Calculated properties

GGA-PBEsol gives SrRh6Sn3As (P-6m2) (+6.75% shear strain between [11-20] and [1-100]) a computed VBM–CBM gap of 0.00 eV.
HSE06 gives Cr3C2 (Cmcm) (+2.4% uniaxial strain along [010]) a computed VBM–CBM gap of 0.00 eV. As measured, unstrained Cr3C2 (Pnma) has a band gap of 0 eV (metallic, no gap).
HSE06 predicts that YLuCu2In4 (Amm2) has a computed VBM–CBM gap of 0.00 eV.
mBEEF gives C10H8ClN3 (P-1, no. 2) a computed VBM–CBM gap of 2.88 eV.
r²SCAN gives Nb4MgC2As (P-6m2) a computed VBM–CBM gap of 0.00 eV.
SCAN+rVV10 gives TiSn2 (Fddd, no. 70) (at the lattice parameters of MoSn2) a computed VBM–CBM gap of 0.00 eV.
LDA gives PdAu5 (C2/m, no. 12) (at the lattice parameters of NiAu5) a computed VBM–CBM gap of 0.00 eV.
PBEsol0 gives HfSe2 (R-3m, no. 166) a computed VBM–CBM gap of 1.66 eV. In the lab, HfSe2 (P-3m1) shows a band gap of 1.1 eV.
HSE06+D3(BJ) predicts that CuC2N3 (Cmcm, no. 63) (shear strain of +3.6% between the [001] and [100] directions) has a computed VBM–CBM gap of 3.42 eV.
r²SCAN gives Pb5SnZnSe7 (R3m, no. 160) (uniaxial strain ∥ [0001]: +1%) a computed VBM–CBM gap of 0.48 eV.
r²SCAN predicts that HfPd9Si2 (P4/mmm) has a computed VBM–CBM gap of 0.00 eV.
GGA-PBEsol gives RePd5Pb (P4/mmm, no. 123) a computed VBM–CBM gap of 0.00 eV.
PBEsol+DMFT gives Ni (biaxially strained by +1% in the (110) plane) a computed VBM–CBM gap of 0.00 eV. Experimentally, unstrained Ni (Fm-3m) has a band gap of 0 eV (a metal, no gap).
HSE06 predicts that BaVMnP2 (I-4m2, no. 119) (remark: doubtful) has a computed VBM–CBM gap of 0.00 eV.
v2-sregTM predicts that PdTeI2 (P2_1/m, no. 11) (remark: doubtful: this method may have relaxed the cell to another structure than the given one) has a computed VBM–CBM gap of 0.00 eV.
HSE06+D3(BJ) gives ordered ScAl0.5In0.5S3 (Cm, no. 8) (at the lattice parameters of Sc2AlInSe6) a computed VBM–CBM gap of 2.05 eV.
HSE06 predicts that ordered Mg0.5Zn0.5S0.75Se0.25 (R3m, no. 160) has a computed VBM–CBM gap of 2.91 eV.
r²SCAN gives Au3Ni4 (C2/m, no. 12) a computed VBM–CBM gap of 0.00 eV.
BEEF-vdW predicts that Pt2GeSi2 (P63/mmc) has a computed VBM–CBM gap of 0.00 eV.
rev-vdW-DF2 gives trigonal Se (uniaxial strain ∥ [11-20]: +1.5%) a computed VBM–CBM gap of 0.50 eV. In experiments on unstrained Se (P3121), the band gap is 1.79 eV.
HSE06 gives ordered FeCoSi0.25Ge0.75 (P-1, no. 2) a computed VBM–CBM gap of 0.00 eV.
r²SCAN+rVV10 predicts that C4H12Br4FeP (F-43m, no. 216) (biaxially strained by +1% in the (001) plane) has a computed VBM–CBM gap of 1.87 eV.
GGA-PBEsol gives CrPt6Au (P4/mmm, no. 123) (AFM stacking of FM (110) layers) a computed VBM–CBM gap of 0.00 eV.
rev-vdW-DF2 predicts that BiSF (P3m1, no. 156) has a computed VBM–CBM gap of 1.46 eV.
WC gives VTaNbN3 (P3m1) a computed VBM–CBM gap of 0.00 eV.
HSE06 predicts that pyrochlore Bi2Sn2O7 (biaxially strained by -2% in the (110) plane) has a computed VBM–CBM gap of 3.79 eV. Measurements on unstrained Bi2Sn2O7 (phase not stated) find an optical gap of 2.75 eV (Tauc plot, hydrothermal powder, UV-vis diffuse reflectance).
WC predicts that Ca2HgO3 (P-3m1, no. 164) has a computed VBM–CBM gap of 1.27 eV.
HSE06 gives Fe5Al4Ge (P4/mmm, no. 123) (remark: doubtful: the cell isn't fully relaxed) a computed VBM–CBM gap of 0.00 eV.
LDA gives Ag2In5 (C2/m, no. 12) a computed VBM–CBM gap of 0.00 eV.
evGW0@r²SCAN predicts that MgAgAlSe3 (Cm, no. 8) (uniaxial strain ∥ [010]: -1%) has a computed VBM–CBM gap of 2.31 eV.
r²SCAN predicts that Pb2Cd2S3Se (R3m) (on the lattice of Pb2Zn2S3Se) has a computed VBM–CBM gap of 0.74 eV.
PBEsol+DMFT gives Co5Cu (P-6m2, no. 187) a computed VBM–CBM gap of 0.00 eV.